Computed values

Q: What does r2SCAN+rVV10 give for orthorhombic TiPb15O17 [#25]?
A: The bulk modulus K is 39 GPa.

Q: What does r2SCAN+rVV10 give for ScTe4 [P4/mcc]?
A: The bulk modulus K is 30 GPa.

Task: estimate the r2SCAN+U result for tetragonal NiCs2O2 [#139].
Answer: bulk modulus K 26 GPa

Q: What does r2SCAN+rVV10 give for alpha-SnS [Pnma]?
A: The bulk modulus K is 32 GPa.
When it is measured, the bulk modulus is 36.6 GPa (synchrotron powder XRD under pressure).

Task: estimate the r2SCAN result for rhombohedral HfZnO3 [#167].
Answer: bulk modulus K 204 GPa

Q: What does r2SCAN+rVV10 give for tetragonal LaTe2S [#141]?
A: The bulk modulus K is 47 GPa.

Q: What does r2SCAN give for Sr3Mg2CdZn3Sb6 [Cm]?
A: The bulk modulus K is 44 GPa.

Task: estimate the r2SCAN result for rock-salt NbC [Fm-3m].
Answer: bulk modulus K 313 GPa
Experiment gives it a bulk modulus of 320 GPa (298 K, isothermal).

Q: What does r2SCAN give for orthorhombic HfLu3N4 [#65]?
A: The bulk modulus K is 212 GPa.

Task: estimate the r2SCAN result for tetragonal AgLiK2TeSe [#129].
Answer: bulk modulus K 26 GPa

Task: estimate the r2SCAN+rVV10 result for CdInSbTe [R3m].
Answer: bulk modulus K 44 GPa

Task: estimate the r2SCAN+rVV10 result for Ti3Nb3Sb2 [R32].
Answer: bulk modulus K 156 GPa